Zr₂YN₃ (space group P3̄m1) by LDA => volume 12 Å³ per atom
PbSi₆C₂Ge₅ (space group R3m) by r2SCAN => lowest optical phonon at the zone centre (negative if imaginary) 40.33 cm⁻¹
ZnAg₂Se₄ (space group I4₁/a) by HSE06 (remark: without LO-TO splitting) => top optical phonon 242 cm⁻¹
ZnTa₂Ti₃ (space group Cmmm) by PBEsol (remark: doubtful: the cells may differ in a second way, such as a distortion that only some of them made, so their differences needn't come from the stated change) => energy of formation 0.0 eV per atom
GaPd₂Mg₂ (space group Immm) by HISS => elastic Debye temperature 283.1 K
TiAl3-type Pd₃Ta, -1.5% (001) biaxial strain by CHGNet 0.3.0 (machine-learned potential) => lowest optical phonon at the zone centre (negative if imaginary) 65.46 cm⁻¹
Al₄LaY (space group F4̄3m), cell parameters taken from YScAl₄ by AM05+U => density of states within about 0.2 eV of the Fermi level 0.650 states/eV per atom
RhLaMgGe₂ (space group I4̄m2) by PBEsol (remark: doubtful) => Drude plasma energy (along c) 3.257 eV
LaFrO₂ (space group P6₃/mmc) by HSE06 => volume 22 Å³ per atom
In₄NiCuAg₆ (space group Cm) by PBEsol => energy of formation 0.0 eV per atom
RuTi₂Si₂ (space group P4/mbm) by WC => density of states within about 0.2 eV of the Fermi level 0.619 states/eV per atom
ReNb2S2Se4 (space group P3m1) by PBEsol (remark: doubtful: it includes the strain energy of another functional's geometry) => energy of formation -0.6 eV per atom
Ga2Al2PAs3 (space group R3m) by SevenNet-0 (machine-learned potential) => energy of formation -0.4 eV per atom
Cd₂Mg₂KAs₃ (space group R3̄m) by SevenNet-l3i5 (machine-learned potential) (remark: without LO-TO splitting) => top optical phonon 294 cm⁻¹
beta-TaNO (space group P2₁/c), +1.6% (010) biaxial strain by r2SCAN+D3(BJ)-ATM+SOC => theoretical smallest direct gap 2.559 eV [expt.: unstrained TaNO (P21/c): smallest direct gap 2.67 eV (powder, optical)]
TaGeAs (space group I4mm) by RPA@r2SCAN => energy of formation -0.3 eV per atom
AgInSrSe₃ (space group Cmcm) by MACE-MPA-0 (machine-learned potential) => volume 25 Å³ per atom
RbHS (space group P21/m), on the lattice of KHS by DD-RSH-CAM => theoretical smallest direct gap 6.094 eV
NiRh₃Ca₂ (space group R3̄m) by PET-OMat-S (machine-learned potential) => elastic constant C44 49.51 GPa, Poisson's ratio (Hill average) 0.294, longitudinal speed of sound in a polycrystal 5.108 km/s, transverse speed of sound in a polycrystal 2.757 km/s, elastic Debye temperature 354.1 K
TaVMo2 (space group Cmmm) by PET-OMat-S (machine-learned potential) => volume 16 Å³ per atom
B2 AlIr, +0.75% (110) biaxial strain by HSE06 => density of states within about 0.2 eV of the Fermi level 0.147 states/eV per atom, energy relative to the unstrained cell 2.275 meV/atom, mean in-plane stress, positive in tension 3.571 GPa
ZnHfZr (space group I4mm), cell parameters taken from ZrTiZn by HSE06 => density of states within about 0.2 eV of the Fermi level 0.584 states/eV per atom, mean Fermi velocity 4.639 10⁵ m/s
Zn₃Mg₂S₃Se₂ (space group R3m) by PET-MAD-S 1.6 (machine-learned potential) => lowest optical phonon at the zone centre (negative if imaginary) 39.51 cm⁻¹
InFe₂Ta (space group Fm3̄m) by PBEsol => lowest optical phonon at the zone centre (negative if imaginary) 166.4 cm⁻¹